Computed values

1. MgGaGeN₃ (P2₁): HSE06 volume 12 Å³/atom
2. CaFeAgAs₂ (P2₁/c): r²SCAN formation energy -0.6 eV atom⁻¹
3. Zr₂Ge (I4/mcm): PBEsol with the coupling to phonons Sommerfeld coefficient 4.29 mJ/(mol K²)
4. DyHS (P6̄m2): r²SCAN mass density 7.19 g cm⁻³, decomposition energy (negative if stable) -89 meV atom⁻¹
5. PbCuScS₃ (Cmcm): DD-r²SCANH with spin-orbit coupling calculated electronic band gap 1.7 eV
6. Mg₂RuH₄ (Cmcm): r²SCAN mass density 3.64 g cm⁻³, decomposition energy (negative if stable) -36 meV atom⁻¹
7. ZrHg₃SiTe (P4/nmm): r²SCAN, for the best-conducting or the mean polarisation lowest plasmon energy for the most conductive or the average polarisation 13.46 eV
8. ZrHg (P4/mmm): r²SCAN+rVV10 volume 21 Å³/atom [experimental value: volume = 20.65 Å³/atom (diffraction)]
9. Th₂SnN₂S₂ (R3̄m): r²SCAN maximum eigenvalue of the hole effective-mass tensor 0.93 m_0, DOS effective mass md* for holes 0.64 m_0, energy separation between the highest and second-highest valence bands at the VBM k-point 1.74 eV, minimum splitting between the top two valence bands near the VBM 1.19 eV
10. Ba₂BiScO₅ (I4mm): DD-r²SCANH with spin-orbit coupling calculated electronic band gap 4.4 eV
11. Li2CaC6P (P3m1): r²SCAN+rVV10, from the optical spectrum conduction-electron plasma energy 4.08 eV
12. CuScS₂ (P3m1): a calculation of effective masses (r²SCAN on HSE06's structure, without spin-orbit coupling) mh* along the lightest direction 0.78 m_0, maximum eigenvalue of the hole effective-mass tensor 1.20 m_0, energy separation between the highest and second-highest valence bands at the VBM k-point 0.00 eV, smallest vertical gap to the next band up among states near the conduction band edge 1.44 eV, minimum splitting between the top two valence bands near the VBM 0.00 eV
13. beta-hafnium nitride iodide: r²SCAN+D4 volume 21 Å³/atom
14. ZnHfN2 (P63mc): r²SCAN+rVV10 formation energy -1.2 eV atom⁻¹
15. CsRh₂Se₂ (I4/mmm): r²SCAN+rVV10 (remark: the magnetic order is undecided) site magnetic moment (max.) 0.47 μB, saturation magnetisation μ_0M_s 0.12 T, abs(P(EF)) 32 %, lowest energy among non-FM spin configurations, referenced to FM 1 meV per magnetic atom
16. Ca2CdWO6 (P21/c): r²SCAN maximum eigenvalue of the hole effective-mass tensor 7.38 m_0, energy separation between the highest and second-highest valence bands at the VBM k-point 0.19 eV, smallest vertical gap to the next band up among states near the conduction band edge 0.31 eV, minimum splitting between the top two valence bands near the VBM 0.00 eV, magnitude of the exchange splitting of the conduction band edge 0.00 eV, energy separation between the VBM and the opposite-spin valence band edge 0.00 eV